Experimentally, CaGe2Al2 (P-3m1) has a volume of 21.68 Å³/atom (293 K, diffraction). At the BEEF-vdW level, CaGe2Al2 (P4/nmm) shows a cell volume per atom of 21.6 Å³ per atom. According to MS0, intermetallic KSrMg4 (F-43m) has a cell volume per atom of 32.7 Å³ per atom. According to r2SCAN+D3(BJ), Sr2Ru4Si2AsP (Amm2) (-1% uniaxial strain along [010]) has a density of states within about 0.2 eV of the Fermi energy of 0.448 states/eV per atom, a strain-induced change in total energy of 1.442 meV/atom and an axial stress under uniaxial loading (tensile positive) of -2.616 GPa. According to HSE06, Ga2 S1 Se1 Te2 Zn1 (P1) (-3% biaxial strain in the (100) plane) has a calculated E_g of 2.18 eV. In experiments on PtSe2 (1T, P-3m1), the band gap is 0.62 eV (film, bilayer, scanning tunneling spectroscopy). At the PBEsol level, platinum diselenide (Fd-3m) (on the lattice of PtS2) shows a calculated E_g of 0.17 eV. According to LDA, ordered AgAl0.5Ga0.5S2 (I-4) has a calculated minimum direct band gap of 1.305 eV. According to HSE06, intermetallic Ta2Nb7 (C2/m) (remark: without LO-TO splitting) has a highest phonon wavenumber at q = 0 (without LO–TO splitting) of 191 cm^-1. At the r2SCAN level, the barium aluminum gallium silicide BaAl2GaSi (I4mm) shows a ΔE_f of -0.35 eV per atom. At the HSE03+SOC level, the barium palladium phosphide BaPd2P2 (P4/mmm) shows a density of states within about 0.2 eV of the Fermi energy of 0.172 states/eV per atom. According to r2SCAN, ordered Sr0.5Ca0.5 (R-3m) has an in-plane ρ_0 × λ (⊥ c) of 13.54 10⁻¹⁶ Ω m² and a c-axis resistivity–mean free path product of 14.48 10⁻¹⁶ Ω m². According to r2SCAN, the calcium ruthenium oxide CaRu2O6 (P-31m) has a ΔE_f of -1.56 eV per atom. At the HSE06 level, the calcium mercury oxide Ca4HgO5 (I4/m) (on the lattice of Cd4HgO5) shows a calculated minimum direct band gap of 3.335 eV.